DFT results

Task: estimate the PET-MAD-S 1.6 (machine-learned potential) result for Ga4AsPSb2 (No. 6) (remark: without LO-TO splitting).
Answer: maximum zone-center phonon frequency (no LO-TO splitting) 340 cm⁻¹

Q: What does DFT (LDA) give for InGaNAs (P3m1) (remark: without LO-TO splitting)?
A: The maximum zone-center phonon frequency (no LO-TO splitting) is 486 cm⁻¹.

Task: estimate the SevenNet-l3i5+D3(BJ) (machine-learned potential) result for Cu2InGaO4 (P-6m2) (+1.5% uniaxial strain along [0001]) (remark: without LO-TO splitting).
Answer: maximum zone-center phonon frequency (no LO-TO splitting) 687 cm⁻¹

Task: estimate the DFT (LDA) result for NiZnSn2 (No. 164) (2.5 GPa) (remark: without LO-TO splitting).
Answer: maximum zone-center phonon frequency (no LO-TO splitting) 256 cm⁻¹

Task: estimate the PET-MAD-S 1.6 (machine-learned potential) result for Ga3NPAs (No. 8) (remark: without LO-TO splitting).
Answer: maximum zone-center phonon frequency (no LO-TO splitting) 571 cm⁻¹

Q: What does SevenNet-0 (machine-learned potential) give for GeScSbSe4 (No. 119) (remark: without LO-TO splitting)?
A: The maximum zone-center phonon frequency (no LO-TO splitting) is 160 cm⁻¹.

When unstrained ZnS (F-43m) is measured, the highest zone-centre phonon is 277 cm⁻¹ (Raman scattering at room temperature).
Q: What does DFT-PBE give for sphalerite (ZnS) (ε_[110] = -0.8%, uniaxial) (remark: without LO-TO splitting)?
A: The maximum zone-center phonon frequency (no LO-TO splitting) is 264 cm⁻¹.

Q: What does DFT-PBEsol give for hexagonal close-packed Al (remark: without LO-TO splitting)?
A: The maximum zone-center phonon frequency (no LO-TO splitting) is 309 cm⁻¹.